DFT results

orthorhombic LiBaInS3 (space group Cmcm) by vdW-DF3-opt2 → calculated smallest direct band-gap energy Eg,dir 1.28 eV
2H-MoTe2 (space group P6_3/mmc) by rev-vdW-DF2 → calculated smallest direct band-gap energy Eg,dir 1.03 eV [expt.: smallest direct gap 1.03 eV (room-temperature photoluminescence)]
gamma-glycine (C2H5O2N) (space group P3_1) by hybrid DFT (HSE06) → calculated smallest direct band-gap energy Eg,dir 6.93 eV [expt.: optical gap 4.86 eV (UV-vis transmission)]
monoclinic SrMgBeAl2N4 (space group P2/m) by hybrid DFT (HSE06) → calculated smallest direct band-gap energy Eg,dir 3.92 eV, calculated density 3.84 g/cm^3, decomposition energy ΔEd (compound minus competing phases) 58 meV/atom
ZnGa2GeN4 (space group Pmn21) by hybrid DFT (HSE06) → calculated smallest direct band-gap energy Eg,dir 3.24 eV, calculated energy gap including spin-orbit interaction 3.24 eV, calculated density 6.09 g/cm^3, decomposition energy ΔEd (compound minus competing phases) -1 meV/atom [expt.: ZnGa2GeN4 (alloy, P63mc): band gap 3.02 eV]
half-Heusler TiPtSn (space group F-43m) by hybrid DFT (HSE06) → calculated smallest direct band-gap energy Eg,dir 2.18 eV
cubic K4CdGa12Sb6P4 (space group I-43m) by hybrid DFT (HSE06) → calculated smallest direct band-gap energy Eg,dir 1.14 eV
chalcopyrite LiInTe2 (space group I-42d) by hybrid DFT (HSE06) → calculated smallest direct band-gap energy Eg,dir 2.31 eV [expt.: band gap 1.46 eV (chalcopyrite)]
orthorhombic K6MgCl8 (space group Cmce) by DFT (r2SCAN) → calculated smallest direct band-gap energy Eg,dir 5.39 eV
PbGeO4 (space group I41/a) by hybrid DFT (HSE06) → calculated smallest direct band-gap energy Eg,dir 1.17 eV
ZnGa2SnP4 (space group Pmn21) by hybrid DFT (HSE06) → calculated smallest direct band-gap energy Eg,dir 1.88 eV, calculated energy gap including spin-orbit interaction 1.78 eV
MgCdI4 (space group P-3m1) by hybrid DFT (HSE06) → calculated smallest direct band-gap energy Eg,dir 3.68 eV
cubic P4S6 (space group F-43m) by hybrid DFT (HSE06) → calculated smallest direct band-gap energy Eg,dir 2.79 eV
tetragonal ordered MgTe0.75Se0.25 (space group P-4m2) by hybrid DFT (HSE06) → calculated smallest direct band-gap energy Eg,dir 3.06 eV, calculated energy gap including spin-orbit interaction 2.78 eV
orthorhombic AgGe2AsP2 (space group Cmc2_1) by HSE06+D3 → calculated smallest direct band-gap energy Eg,dir 1.41 eV, calculated density 5.15 g/cm^3, decomposition energy ΔEd (compound minus competing phases) 81 meV/atom
monoclinic (NO2)B2F7 (space group C2/c) by hybrid DFT (HSE06) → calculated smallest direct band-gap energy Eg,dir 6.19 eV
NiAs-type BeS by hybrid DFT (HSE06) → calculated smallest direct band-gap energy Eg,dir 4.44 eV, calculated density 2.80 g/cm^3, decomposition energy ΔEd (compound minus competing phases) 555 meV/atom [expt.: BeS (ZnS type, F-43m): density 2.36 g/cm³]
tetragonal ZnGa2SnN4 (space group I-42m) by hybrid DFT (HSE06) → calculated smallest direct band-gap energy Eg,dir 1.94 eV, calculated energy gap including spin-orbit interaction 1.93 eV, calculated density 6.37 g/cm^3, decomposition energy ΔEd (compound minus competing phases) 39 meV/atom
cubic Ba2BiAlO6 (space group Fm-3m) by hybrid DFT (HSE06) → calculated smallest direct band-gap energy Eg,dir 1.19 eV
rhombohedral Sr2ThSi2O8 (space group R-3m) by hybrid DFT (HSE06) → calculated smallest direct band-gap energy Eg,dir 6.37 eV
monoclinic Ba2YAlO5 (space group P2_1/m) by hybrid DFT (HSE06) → calculated smallest direct band-gap energy Eg,dir 5.11 eV, calculated energy gap including spin-orbit interaction 5.09 eV
trigonal BiIn7Sb2Te6 (space group P3m1) by hybrid DFT (HSE06) → calculated smallest direct band-gap energy Eg,dir 0.30 eV, calculated density 5.55 g/cm^3, decomposition energy ΔEd (compound minus competing phases) 28 meV/atom
tetragonal CsTeO3 (space group I4mm) by DFT (r2SCAN) → calculated smallest direct band-gap energy Eg,dir 1.84 eV
Pb3O4 (space group P42/mbc) by hybrid DFT (HSE06) → calculated smallest direct band-gap energy Eg,dir 2.15 eV
triclinic LaNb7O19 (space group P1) by hybrid DFT (HSE06) → calculated smallest direct band-gap energy Eg,dir 4.19 eV, calculated density 4.96 g/cm^3, decomposition energy ΔEd (compound minus competing phases) 18 meV/atom
NaPt2S3 (space group P63mc) by optB86b-vdW → calculated smallest direct band-gap energy Eg,dir 1.27 eV
trigonal Ge3W4S11 (space group P-3) by hybrid DFT (HSE06) → calculated smallest direct band-gap energy Eg,dir 1.16 eV
monoclinic AuSi2P3 (space group Cc) by hybrid DFT (HSE06) → calculated smallest direct band-gap energy Eg,dir 0.73 eV
Pb(CN)I (space group P3m1) by hybrid DFT (HSE06) → calculated smallest direct band-gap energy Eg,dir 3.43 eV
orthorhombic Cd3FeSe4 (space group Pmm2) by hybrid DFT (HSE06) → calculated smallest direct band-gap energy Eg,dir 1.96 eV
orthorhombic FeTi3Nb2O12 (space group Cmmm) by r²SCAN+U → calculated smallest direct band-gap energy Eg,dir 1.01 eV
rocksalt CaTe by hybrid DFT (HSE06) → calculated smallest direct band-gap energy Eg,dir 3.54 eV